| crystal | space group | case | theory | remark | result | experiment |
|---|---|---|---|---|---|---|
| beta-cristobalite O2Si | I-42d | +2% uniaxial strain along [001] | PET-OMAD-S+D3(BJ) (machine-learned potential) | - | elastic strain energy 1.331 meV/atom; uniaxial stress (+ tensile, − compressive) 1.492 GPa | - |
| zinc-blende CdTe | F-43m | +0.5% biaxial strain in the (001) plane | PW91 | - | hole effective mass mh* harmonically averaged over directions 0.144 m0 | unstrained CdTe (zincblende, F-43m): hole mass = 0.66 m_e |
| Al | Fm-3m | +2% uniaxial strain along [001] | DFT (r2SCAN) | - | average volume per atom 16 A^3/atom | unstrained Al (Fm-3m): volume = 16.41 Å³/atom (diffraction) |
| C3TaZr2 | I4/mmm | - | PET-OMAD-S (machine-learned potential) | - | ΔHf -0.9 eV atom⁻¹ | - |
| gray tin (Sn) | - | at 6 GPa | DFT-LDA | - | average volume per atom 31 A^3/atom | Sn (Fd-3m) at ambient pressure: volume = 34.19 Å³/atom (diffraction) |
| BInN2 | P-4m2 | - | DFT-LDA | - | frequency of the lowest Γ-point optical mode (negative values denote imaginary frequencies) 249.8 cm⁻¹ | - |
| AsMgNa | P4/nmm | +2% biaxial strain in the (001) plane, other dimensions held | DFT-LDA | - | hole effective mass mh* harmonically averaged over directions 0.241 m0; elastic strain energy 4.560 meV/atom; mean in-plane stress (negative in compression) 1.645 GPa | - |
| TaWNbRu | F-43m | - | DFT (r2SCAN) | without LO-TO splitting | highest phonon wavenumber at q = 0 (without LO–TO splitting) 250 cm⁻¹ | - |
| cubic BaF2 | - | +2.4% uniaxial strain along [001] | vdW-DF | - | average volume per atom 21 A^3/atom | unstrained BaF2 (Fm-3m): volume = 19.86 Å³/atom (diffraction) |
| AgPt | I4_1/amd | - | EAM (force field) | - | average volume per atom 15 A^3/atom | - |
| F6SiTl2 | Fm-3m | - | DFT (PBEsol) | - | me* 0.53 m0 | - |
| B2 AuY | - | - | PBE+SOC | - | density of states within about 0.2 eV of the Fermi energy 0.590 states/eV per atom; avg. Fermi velocity vF 5.740 10⁵ m/s | - |